Simulation summary

geversite (PtSb2) by r²SCAN0 -> lattice parameter along the a axis 6.440 Å; vs expt.: a = 6.43 Å (300 K)
Pr3Ga3Ge2O10S3 (space group P-62c) by vdW-DF3-opt2 -> lattice parameter along the a axis 10.099 Å, c-axis lattice parameter 7.400 Å
BiAgP2Se6 (space group R-3, rhombohedral) by BLYP (remark: it relaxed far from the starting structure) -> lattice parameter along the a axis 6.961 Å, c-axis lattice parameter 76.756 Å; vs expt.: a = 6.652, c = 39.615 Å (single crystal, 298 K, single-crystal X-ray diffraction)
Cr2GeC MAX phase by rev-vdW-DF2 -> lattice parameter along the a axis 2.935 Å, c-axis lattice parameter 11.915 Å; vs expt.: a = 2.961, c = 12.122 Å (Cr2AlC type)